Computed values

[DD-r²SCANH] rhombohedral Al4C3, under biaxial strain of +2% in the (10-10) plane: calculated energy gap = 2.13 eV; vs observed: unstrained Al4C3 (R-3m): band gap 2.3 eV (single crystal, optical absorption)
[DD-r²SCANH] tetragonal Zn5CdTe6 (space group P-4m2, tetragonal): calculated energy gap = 2.32 eV
[HSE06 hybrid DFT] trigonal Al2InAs2Sb (space group P3m1, trigonal): calculated energy gap = 0.97 eV
[DFT (PBEsol)] rhombohedral VSiC2 (space group R3m, rhombohedral), fixed MoSiC2 cell: calculated energy gap = 0.00 eV
[HSEsol] monoclinic HfLaBa2O6 (space group C2/m, monoclinic) (remark: doubtful: a missing or small moment may come from starting with too little spin, or none): calculated energy gap = 0.00 eV
[HSE06 hybrid DFT] tetragonal V2YLaO8 (space group I-4, tetragonal), under biaxial strain of -2% in the (100) plane: calculated energy gap = 4.35 eV
[HSE06 hybrid DFT] orthorhombic Cd2BeS2Se (space group Imm2, orthorhombic): calculated energy gap = 2.29 eV
[PBEsol+D3(BJ)] tetragonal Cu4P (space group I4/m, tetragonal), fixed Cu4As cell: calculated energy gap = 0.00 eV